Calculated properties

Task: estimate the GFN1-xTB (tight binding) result for GaAl7As8 (C2/m) (-2.25% uniaxial strain along [100]) (remark: doubtful: it relaxed to a cell whose proportions differ from the given one's by over 8%).
Answer: mean atomic volume 17 Å³/atom

Q: What does MACE-MPA-0 (machine-learned potential) give for ordered Cd0.5Zn0.5Te (P-4m2, #115) (-1% axial strain in the [100] direction)?
A: The mean atomic volume is 33 Å³/atom.

Q: What does r2SCAN+rVV10 give for hexagonal GeSb4Te7 (P-3m1)?
A: The mean atomic volume is 32 Å³/atom.

Q: What does PET-MAD-S 1.6 (machine-learned potential) give for YScO3 (R3c, #161) (-0.75% axial strain in the [0001] direction)?
A: The mean atomic volume is 13 Å³/atom.

Q: What does Stillinger-Weber (force field) give for ordered Hg0.375Zn0.625S (Pm, #6)?
A: The mean atomic volume is 22 Å³/atom.

Task: estimate the rev-vdW-DF2 result for ordered MoS0.25Se0.25Te1.5 (P3m1, #156) (+2.25% axial strain in the [11-20] direction).
Answer: mean atomic volume 24 Å³/atom

As measured, InP (F-43m) has a volume of 25.03 Å³/atom (diffraction).
Q: What does PBEsol give for wurtzite indium(III) phosphide (P63mc, #186)?
A: The mean atomic volume is 25 Å³/atom.

Task: estimate the PET-MAD-S 1.6 (machine-learned potential) result for NbWMoSi6 (Fmm2) (+0.8% biaxial strain in the (001) plane).
Answer: mean atomic volume 14 Å³/atom